First-principles data

γ′-Ni3Al (Pm-3m) was studied in PBEsol, where its density of states within about 0.2 eV of the Fermi energy equals 0.908 states/eV per atom, its mean carrier speed at the Fermi energy equals 2.375 10⁵ m/s, its electron spin polarization in an energy window around EF equals -37.41 % and its largest single-site spin moment (m_max) equals 0.240 Bohr magnetons. Experiment gives it an ordered moment of 0.075 μB (cubic Cu3Au type (L1_2), for Ni, magnetisation). AgInPCl (P-6m2) (at 4 GPa) was studied in PBE, where its density of states within about 0.2 eV of the Fermi energy equals 0.486 states/eV per atom and its mean carrier speed at the Fermi energy equals 5.432 10⁵ m/s. Within PBE, TaWSe2Te2 (P-6m2) is found to have a density of states within about 0.2 eV of the Fermi energy of 0.719 states/eV per atom. Within PBE+SOC, SnIn3Ag3Sb (Pmm2) (remark: doubtful: the k-mesh, or the interpolation on it, may be too coarse) is found to have a density of states within about 0.2 eV of the Fermi energy of 0.374 states/eV per atom. An ultrathin sheet of SnTiSe2S2 (constrained to the ZrSnSe2S2 lattice) was studied in PBE, where its density of states within about 0.2 eV of the Fermi energy equals 0.155 states/eV per atom. Within LDA, rock-salt SiC (Fm-3m) is found to have a density of states within about 0.2 eV of the Fermi energy of 0.130 states/eV per atom and an E − E(R3m) of 674.9 meV atom⁻¹. VMoS4 (P-6m2) ((0001) in-plane biaxial strain of +3%, no out-of-plane cell relaxation) was studied in LDA, where its density of states within about 0.2 eV of the Fermi energy equals 0.419 states/eV per atom, its electron spin polarization in an energy window around EF equals -37.59 % and its largest single-site spin moment (m_max) equals 0.569 Bohr magnetons. Within BLYP, PdPtSi2 (Pmn21) ((001) biaxial strain, ε = -3%) is found to have a density of states within about 0.2 eV of the Fermi energy of 0.309 states/eV per atom. Within PBEsol, PdPtSbBi (P3m1) is found to have a density of states within about 0.2 eV of the Fermi energy of 0.553 states/eV per atom and a mean carrier speed at the Fermi energy of 7.017 10⁵ m/s. NbPt2Se4Te2 (C2/m) was studied in rSCAN, where its density of states within about 0.2 eV of the Fermi energy equals 0.735 states/eV per atom. Within revTPSS, Au2Ag (Cmcm) is found to have a density of states within about 0.2 eV of the Fermi energy of 0.293 states/eV per atom. RuCePO (P4/nmm) (20 GPa) was studied in PBE (remark: doubtful: the average over energy may be far from the value at the Fermi level itself, and can even change the other way), where its density of states within about 0.2 eV of the Fermi energy equals 0.604 states/eV per atom. InNiZr2Li (Cmmm) was studied in PBE, where its density of states within about 0.2 eV of the Fermi energy equals 0.854 states/eV per atom, its modulus of rigidity (Hill average) equals 37.21 GPa, its polycrystalline Young's modulus (Hill) equals 96.02 GPa, its Voigt-Reuss-Hill Poisson ratio ν_VRH equals 0.290, its longitudinal wave speed cL in a polycrystal equals 4.401 km/s and its polycrystalline shear wave velocity equals 2.393 km/s. Within LDA, Ti2SiGe (P-6m2) (-2.4% biaxial strain in the (0001) plane, other dimensions held) (remark: doubtful) is found to have a density of states within about 0.2 eV of the Fermi energy of 0.540 states/eV per atom. 1T-titanium diselenide (P-3m1) (2 GPa) was studied in GFN1-xTB (tight binding) (remark: doubtful: it relaxed to a cell whose proportions differ from the given one's by over 8%), where its density of states within about 0.2 eV of the Fermi energy equals 0.760 states/eV per atom and its mean carrier speed at the Fermi energy equals 1.033 10⁵ m/s. Within WC, Pd2LaGe2 (I4/mmm) (8 GPa) is found to have a density of states within about 0.2 eV of the Fermi energy of 0.532 states/eV per atom.